## LiTaO3 (lithium tantalate) (Pnma, orthorhombic), at p = 3 GPa
GGA-PBEsol results
average volume per atom: 9.6 Å³/atom
observed: LiTaO3 (R3c) at ambient pressure: volume 10.56 Å³/atom (diffraction)

## La4CoPdSn8 (Cm, monoclinic)
GGA-PBEsol results
average volume per atom: 25.7 Å³/atom

## Sc6WO12 (R-3, rhombohedral), at p = 4.5 GPa
PET-OMat-S+D3(BJ) (machine-learned potential) results
average volume per atom: 11.2 Å³/atom
observed: Sc6WO12 (R-3) at ambient pressure: volume 11.64 Å³/atom (diffraction)

## ZrVCu2Ge4 (P4mm, tetragonal)
BLYP results
average volume per atom: 16.6 Å³/atom

## Ag5Cu3 (P4/mmm, tetragonal)
GGA-PBEsol results
average volume per atom: 14.7 Å³/atom

## RuIn3 (P4_2/mnm, tetragonal), +1.5% equibiaxial strain in (110)
GGA-PBEsol results
average volume per atom: 22.4 Å³/atom

## Ru4Pt3 (Imm2, orthorhombic)
GGA-PBEsol results
average volume per atom: 14.0 Å³/atom

## Co2NiGe (P4/mmm, tetragonal)
HSE06 results
remark: doubtful
average volume per atom: 12.2 Å³/atom